Task: estimate the PBEsol+U result for DyAgCu4 in F-43m, #216.
Answer: magnetization M 0.86 μB per atom
Measurements on DyAgCu4 (F-43m) find a saturation moment per atom of 1.47 μB (AuBe5 type, polycrystal, 4.2 K, extrapolated to infinite field, Faraday magnetization).

Q: What does SevenNet-l3i5 (machine-learned potential) give for Au7Pt2 in P-31m?
A: The lowest zone-centre optic mode frequency (negative when imaginary) is 43.45 cm^-1.

Task: estimate the HSE result for HgMg5Se4Te2 in P3m1, #156.
Answer: calculated direct band gap 1.395 eV

Task: estimate the WC result for NbNi2 in Fd-3m (remark: doubtful: it includes the strain energy of another functional's geometry).
Answer: formation energy -0.20 eV per atom

Q: What does GGA-PBEsol give for RbPbBi in P6_3mc, #186?
A: The volume per atom is 41.4 A^3/atom.

Q: What does GGA-PBEsol give for Cs4Au2SbP in Amm2, #38?
A: The B0 is 17 GPa.

Q: What does GGA-PBEsol give for Sr2Cu2O5 in Pbam, #55 (uniaxially strained by -2.4% along [100])?
A: The electronic density of states near the Fermi level (within about 0.4 eV) is 0.571 states/eV per atom, the E_strain is 3.047 meV atom⁻¹ and the uniaxial stress (+ tensile, − compressive) is -3.379 GPa.

Task: estimate the GGA-PBEsol result for MnCo2Al in Fm-3m (-1.5% biaxial strain in the (001) plane).
Answer: volume per atom 11.0 A^3/atom

Task: estimate the LDA result for Au2Pb3 in P6_3/mmc, #194 (+1% (0001) biaxial strain).
Answer: calculated bandgap 0.00 eV

Q: What does HSE give for Ag2CdSiS3Te in Pc, #7?
A: The volume per atom is 25.1 A^3/atom.

Task: estimate the HSE result for Ca2TaPt4Si3 in P-4m2.
Answer: calculated bandgap 0.00 eV

Task: estimate the r²SCAN result for Ga2Se2Te in I4_1md, #109 (-0.5% (100) biaxial strain).
Answer: calculated bandgap 2.06 eV

Task: estimate the LDA result for KCuSe in P6_3/mmc, #194.
Answer: volume per atom 22.3 A^3/atom
Experimentally, it has a volume of 24.06 Å³/atom (diffraction).

Q: What does rev-vdW-DF2 give for ZnAl2HfN4 in Pm, #6 (remark: doubtful)?
A: The harmonic mean of the directional hole effective masses is 4.543 m_0.

Q: What does r²SCAN give for YSc3Sb3Te in Amm2, #38?
A: The electronic density of states near the Fermi level (within about 0.4 eV) is 0.342 states/eV per atom.

Q: What does HSE give for TlKIn2O2 in Cm, #8 (pressurized to 6 GPa)?
A: The calculated bandgap is 0.00 eV.

Task: estimate the LDA result for iron palladium in Pmma, #51.
Answer: volume per atom 12.7 A^3/atom

Task: estimate the GGA-PBEsol result for wadsleyite (magnesium orthosilicate) in Imma, #74 (pressurized to 20 GPa).
Answer: photon energy at which the absorption coefficient reaches 10 μm⁻¹ 6.948 eV, optical reflectivity at a wavelength of 589 nm 7.581 %, index of refraction at 589 nm 1.760, optical extinction coefficient at a wavelength of 589 nm 0.000, index of refraction at 193 nm 2.018 and optical extinction coefficient at a wavelength of 193 nm 0.087
Experiment gives Mg2SiO4 (beta, Imma) at ambient pressure a refractive index of 1.702 (mean index of birefringent phase).

Q: What does r2SCAN+D3(BJ)-ATM give for Y5As in R-3m, #166?
A: The electronic density of states near the Fermi level (within about 0.2 eV) is 1.270 states/eV per atom.

Q: What does PET-OMat-S (machine-learned potential) give for WPtCu in I4mm?
A: The volume per atom is 14.5 A^3/atom.

Q: What does PBEsol+D3(BJ) give for SrCu3Al2 in P6/mmm, #191?
A: The formation energy is -0.18 eV per atom.

Task: estimate the PET-OMat-S (machine-learned potential) result for CdCuZn2Se4 in I-42m, #121.
Answer: lowest zone-centre optic mode frequency (negative when imaginary) 57.63 cm^-1

Task: estimate the PET-MAD-S 1.6 (machine-learned potential) result for marshite (copper(I) iodide).
Answer: speed of sound (longitudinal, polycrystalline) 3.397 km s⁻¹, S-wave velocity of the polycrystalline material 1.648 km s⁻¹ and Debye temperature from elastic constants 183.4 K
When it is measured, the longitudinal speed of sound is 2.797 km/s (zincblende, single crystal, 300 K, Hill average of single-crystal constants, ultrasonic pulse) and the Debye temperature is 181 K (zincblende).

Task: estimate the MS0 result for CoPdPt in Imm2, #44.
Answer: electronic density of states near the Fermi level (within about 0.2 eV) 0.767 states/eV per atom, mean Fermi velocity ⟨vF⟩ 4.069 10⁵ m/s, near-EF spin polarization -40.06 % and largest on-site spin moment 2.181 Bohr magnetons

Task: estimate the HSE result for CoPtRu2Al4 in P4mm.
Answer: calculated bandgap 0.00 eV

Q: What does PET-OMat-S (machine-learned potential) give for Mg2Cd2S3Se in C2, #5?
A: The B0 is 51 GPa.

Task: estimate the MACE-MPA-0 (machine-learned potential) result for LiMgPtSb in F-43m, #216.
Answer: volume per atom 17.5 A^3/atom

Q: What does LDA give for BiAlB2O6 in C2 (+3.38% shear strain between [100] and [010]) (remark: doubtful)?
A: The harmonic mean of the directional hole effective masses is 1.944 m_0.

Task: estimate the GGA-PBEsol result for α-PbO2-type tin dioxide in Pbcn, #60 (-1.5% (100) biaxial strain).
Answer: harmonic mean of the directional hole effective masses 1.390 m_0, median photon energy of the optical transitions 8.375 eV, E_strain 3.863 meV atom⁻¹ and avg. in-plane stress (+ = tension) -3.268 GPa

Q: What does PET-OMat-S (machine-learned potential) give for LaTiP2 in R-3m, #166?
A: The volume per atom is 20.6 A^3/atom.

Task: estimate the r²SCAN result for Ge2Cd2STe3 in P4/mmm, #123.
Answer: volume per atom 25.8 A^3/atom

Task: estimate the HSE result for SrK6F8 in R-3, #148.
Answer: calculated bandgap 7.49 eV